First-principles data

TiW₂Co in Imm2
functional: r²SCAN
electronic density of states near the Fermi level (within about 0.2 eV): 0.656 states/eV per atom
avg. Fermi velocity vF: 3.858 10⁵ m/s
spin polarization near the Fermi level: 10.51 %
maximum spin magnetic moment on a single atom: 1.672 μ_B

Mo₄Se₇S in Cm
functional: r2SCAN+rVV10
mean distance d_avg of the 6 nearest atoms from the Mo site: 2.547 Å

TiNb₂N in P4/nmm, lattice fixed to that of HfNb₂N
functional: PBEsol
electronic density of states near the Fermi level (within about 0.2 eV): 0.728 states/eV per atom

LaGd₂In₃ in P4/mmm
functional: PBEsol
lowest zone-center optical phonon frequency (negative if imaginary): 56.66 cm^-1

Rb4SnP2 in R-3m
functional: optB88-vdW
remark: without LO-TO splitting
highest optical phonon frequency at Γ: 243 cm^-1

RuCoGa₂ in P4/mmm
functional: PBEsol
bulk resistivity × MFP, directional mean: 10.90 10⁻¹⁶ Ω m²
basal-plane resistivity scaling figure of merit (ρ0λ): 10.96 10⁻¹⁶ Ω m²
ρλ figure of merit for c-axis transport: 10.79 10⁻¹⁶ Ω m²
Voigt-Reuss-Hill Poisson ratio ν_VRH: 0.288
speed of sound (longitudinal, polycrystalline): 5.978 km s⁻¹
polycrystalline transverse sound velocity: 3.263 km s⁻¹

LiBaSrCuO₄ in Pmmm
functional: optB88-vdW
remark: doubtful: the gap is so narrow that the bands may be crossed or inverted
theoretical energy band gap: 0.09 eV

Hf₂SnS₆ in P3̄m1
functional: HSE06+D3
remark: without LO-TO splitting
highest optical phonon frequency at Γ: 372 cm^-1

AlInGaAsP2 in C2221
functional: PET-OMAD-S (machine-learned potential)
G_Hill: 35.08 GPa
Hill-averaged Young's modulus: 90.19 GPa
maximum phonon frequency at Γ (simulation cell): 412.7 cm^-1
energy of mixing ΔE_mix (reference states: In₂GaAsP₂ and Al₂GaAsP₂, both in space group I4̄m2): -0.393 meV atom⁻¹
Voigt-Reuss-Hill Poisson ratio ν_VRH: 0.285
HV (empirical estimate): 5.297 GPa

Ta₂CrTiMn₂ in C2/m, lattice fixed to that of Ta₂CrMn₂Co
functional: BLYP
electronic density of states near the Fermi level (within about 0.2 eV): 1.043 states/eV per atom

WC-type NbN, shear strain of +4.5% between the [112̄0] and [11̄00] directions
functional: AM05
electronic density of states near the Fermi level (within about 0.2 eV): 0.108 states/eV per atom
bulk resistivity × MFP, directional mean: 51.16 10⁻¹⁶ Ω m²
strain-induced change in total energy: 12.95 meV atom⁻¹
shearing stress (τ): 8.885 GPa

La₄Se₃SCl₄ in Pm
functional: HSE06
speed of sound (longitudinal, polycrystalline): 4.479 km s⁻¹
polycrystalline transverse sound velocity: 2.421 km s⁻¹
Debye temperature derived from elastic moduli: 275.6 K

LaPdZn2Si in I4mm
functional: PBEsol
remark: without LO-TO splitting
highest optical phonon frequency at Γ: 329 cm^-1

Ca4TeO3 in Pm-3m
functional: MS1
atomic volume: 20.2 Å^3/atom

CdY₃N in Pmmm
functional: PBEsol
atomic volume: 21.9 Å^3/atom

Y₂TiNbGe₂ in P4̄m2, lattice fixed to that of Sc₂TiNbGe₂
functional: BEEF-vdW
electronic density of states near the Fermi level (within about 0.2 eV): 0.922 states/eV per atom
maximum spin magnetic moment on a single atom: 0.003 μ_B

CrZnSn₂O₆ in R3
functional: HSE06
ΔHf: -1.56 eV/atom

CaBaTi₂O₆ in Amm2
functional: WC
remark: doubtful
effective mass of electrons: 0.69 m_e

TaIr₂Cu in Immm
functional: MACE-MPA-0 (machine-learned potential)
atomic volume: 14.6 Å^3/atom

CaFeO₃ in Pm3̄m, lattice fixed to that of BaFeO₃
functional: r²SCAN
electronic density of states near the Fermi level (within about 0.2 eV): 0.128 states/eV per atom
maximum spin magnetic moment on a single atom: 3.461 μ_B
measured: CaFeO3 (Pnma): ordered moment = 3.5 μB (for Fe, the larger of two Fe moments, in a spiral model, at 15 K, by neutron diffraction, on a powder)

TiGeO4 in I-4m2, -3% biaxial strain in the (001) plane
functional: HSE06+BSE
binding energy of the first direct exciton: 0.438 eV
EX (lowest bright state): 4.003 eV
n at 589 nm including e–h interaction: 2.300

KCaI₂Br in P1
functional: PBEsol
static dielectric constant ε0: 6.3

Au₂AsPS₈ in C2
functional: r2SCAN+D3(BJ)
remark: doubtful
static dielectric constant ε0: 9.8

CrMn₂Ni in Fm3̄m, ε_biax = +1.2% in the (001) plane
functional: r²SCAN
remark: without LO-TO splitting
highest optical phonon frequency at Γ: 280 cm^-1

BaSrCa₂Ni₄Si₄ in I4mm
functional: PET-OMat-S (machine-learned potential)
G_Hill: 26.65 GPa
Hill-averaged Young's modulus: 63.70 GPa
maximum phonon frequency at Γ (simulation cell): 343.1 cm^-1
energy of mixing ΔE_mix (reference states: BaCaNi₂Si₂ and SrCaNi₂Si₂, both in space group P4mm): 1.472 meV atom⁻¹
Voigt-Reuss-Hill Poisson ratio ν_VRH: 0.195
speed of sound (longitudinal, polycrystalline): 4.153 km s⁻¹

K₂ThCu₂S₄ in C2/m, ε_biax = +1% in the (100) plane
functional: r²SCAN
atomic volume: 23.5 Å^3/atom

MoPd₂ in Immm
functional: HSE06
atomic volume: 14.6 Å^3/atom

Na₂LiTlI₄ in Cmmm, ε_biax = -0.5% in the (010) plane
functional: RS-DDH
theoretical smallest valence-to-conduction band gap at the same k-point: 4.741 eV

TiPdB in P3̄m1
functional: LDA
remark: doubtful: it includes the strain energy of another functional's geometry
ΔHf: -0.76 eV/atom

NiCu₃ in C2/m
functional: EAM (force field)
atomic volume: 11.6 Å^3/atom

InBN₂ in I4̄2d
functional: PBEsol
ΔHf: -0.41 eV/atom

TaTi₃Au₂ in Amm2
functional: MS-PBEl
electronic density of states near the Fermi level (within about 0.2 eV): 0.950 states/eV per atom